Within PET-OMat-S+D3(BJ) (machine-learned potential), WSTe (R3m) (+1% biaxial strain in the (0001) plane, other dimensions held) is found to have a softest optical mode frequency at q = 0 (negative if unstable) of 157.9 cm⁻¹.
Within SevenNet-l3i5 (machine-learned potential), monoclinic calcium tin zinc oxide (CaSnZn$_{2}$O$_{4}$) (C2/m) (remark: without LO-TO splitting) is found to have a top zone-centre optical mode of 450 cm⁻¹.
Within MS2, ScHf2Nb (Pmm2) (-1% biaxial strain in the (001) plane) is found to have a volume of 20.9 Å^3/atom.
Within GGA-PBEsol, rhombohedral C$_{2}$K$_{2}$O$_{6}$Zn (R-3m) (remark: doubtful) is found to have a directional harmonic mean hole mass ⟨1/m$_{h}$*⟩⁻¹ of 1.670 m_e.
Within GGA-PBE, monoclinic intermetallic Ni$_{4}$Hg$_{3}$Sn$_{3}$ (P2/m) (-0.75% biaxial strain in the (001) plane) is found to have a unit-cell parameter a of 5.337 Å, a length of lattice vector b of 4.416 Å, a unit-cell parameter c of 7.791 Å, a volumetric mass density of 10.79 g/cm^3, a mean nearest-neighbour distance of 2.646 Å and a shortest Ni nearest-neighbour distance of 2.638 Å.
Within LAK, A15 IrV$_{3}$ (Pm-3n) is found to have a density of states within about 0.2 eV of the Fermi energy of 0.446 states/eV per atom.
Within r²SCAN, cuprite (Cu$_{2}$O) (at 4 GPa) is found to have a melting point of 1079 K. In the lab, Cu2O (cuprite, Pn-3m) at ambient pressure shows a melting point of 1235 °C.
A 2D sheet of S$_{3}$Se$_{3}$Sn$_{2}$Ti was studied in MS2 (remark: doubtful), where its EA equals 5.91 eV.
Within rev-vdW-DF2, tetragonal H$_{2}$O (P4$_{2}$nm) (+2.4% uniaxial strain along [001]) is found to have a volume of 6.2 Å^3/atom. Experiment gives unstrained H2O (R-3) a volume of 8.32 Å³/atom (diffraction).
orthorhombic GeMgN$_{2}$ (Pna2$_{1}$) (+3% uniaxial strain along [010]) was studied in WC, where its computed energy gap equals 2.66 eV. In the lab, GeMgN2 (Pna21) shows a band gap of 4.28 eV (film, optical transmittance).
monoclinic GeN$_{4}$SiSn (Pm) was studied in GGA-PBE (remark: doubtful: it includes the strain energy of another functional's geometry), where its E$_{f}$ equals -0.07 eV/atom.
Within MS2, trigonal aluminum lutetium oxide (AlLuO$_{3}$) (P3m1) is found to have an electron effective mass of 0.36 m_e.
Within GGA-PBEsol, a 2D sheet of ClINi (+1.2% biaxial strain in its plane) (remark: doubtful) is found to have a VBM depth below vacuum of 4.87 eV.
Within AM05, hexagonal intermetallic LaGa$_{2}$ (P6/mmm) (+1.5% biaxial strain in the (0001) plane) is found to have a volume of 23.5 Å^3/atom. As measured, unstrained LaGa2 (P6/mmm) has a volume of 23.79 Å³/atom (diffraction).
Within GFN1-xTB (tight binding), rock-salt PbTe (Fm-3m) (-2% uniaxial strain along [001]) is found to have a strain energy per atom of 12.94 meV per atom and a σ (uniaxial, tension positive) of -7.146 GPa.
Within GGA-PBEsol, tetragonal intermetallic MnRuGa$_{2}$ (P4/mmm) is found to have an E$_{f}$ of -0.20 eV/atom.
tetragonal scandium aluminum nitride (Sc$_{3}$Al$_{2}$N$_{5}$) (I4/mmm) was studied in GGA-PBEsol, where its E$_{f}$ equals -1.73 eV/atom.
Within r²SCAN, monoclinic GeO$_{4}$Sn$_{3}$ (Cm) (remark: doubtful: it includes the strain energy of another functional's geometry) is found to have an E$_{f}$ of -1.14 eV/atom.
trigonal GeSiSn$_{2}$ (P3m1) (+3% uniaxial strain along [0001], other dimensions held) was studied in GGA-PBE (remark: doubtful), where its strain energy per atom equals 7.591 meV per atom.
Within r²SCAN, orthorhombic yttrium indium nitride (YInN$_{2}$) (Pmmn) (remark: doubtful: it includes the strain energy of another functional's geometry) is found to have an energy difference ΔE with respect to the Cmmm ordered configuration of -14.53 meV per atom.
A 2D sheet of In$_{6}$SSe$_{5}$ (+2.4% biaxial strain in its plane) was studied in GGA-PBEsol, where its EA equals 4.69 eV.
tetragonal lutetium barium copper oxide (LuBa$_{2}$Cu$_{3}$O$_{6}$) (P4/mmm) (-2.4% biaxial strain in the (001) plane) was studied in GGA-PBEsol, where its computed energy gap equals 0.00 eV.
Within r²SCAN, hexagonal lanthanum platinum boride (LaPt$_{2}$B) (P6$_{2}$22) (+3% biaxial strain in the (0001) plane) is found to have a density of states within about 0.4 eV of the Fermi energy of 0.334 states/eV per atom.
Within PET-OMat-S (machine-learned potential), In2NP (P3m1) (at 1.5 GPa) is found to have a volume of 20.6 Å^3/atom.